Calculations on Si2CGe in R3m (+1% biaxial strain in the (0001) plane, other dimensions held) with LDA yield a theoretical band gap of 0.0 eV.

Calculations on SrPbO2 in P4/mmm, #123 with r2SCAN yield a theoretical band gap of 0.5 eV.

Calculations on PbGeC2 in P3m1, #156 with HSE06 yield a theoretical band gap of 0.9 eV.

With LDA, we obtain for RuCo2PtSi8 in P2/m, #10 a theoretical band gap of 0.0 eV.

With revTPSS, we obtain for a two-dimensional (2D) nanosheet of WMoTe4 (strained +1.2% along both in-plane axes) a theoretical band gap of 1.1 eV.

Calculations on Sr2PbSn3O9 in P4/mmm, #123 (under an applied pressure of 4 GPa) with HSE06 yield a theoretical band gap of 2.9 eV.

With PBEsol, we obtain for ZnGeAs2 in R3m, #160 (sheared by +1.8% between the [1-100] and [0001] axes) a theoretical band gap of 0.0 eV. Experimentally, unstrained ZnGeAs2 (chalcopyrite, I-42d) has a band gap of 1.15 eV (at Γ).

Calculations on SnSSe in P2_1/m, #11 (+0.8% isotropic strain within the (100) plane) with B3PW91 yield a theoretical band gap of 1.7 eV. As measured, SnSSe (alloy, P-3m1) has a band gap of 1.59 eV (nanostructure, diffuse reflectance).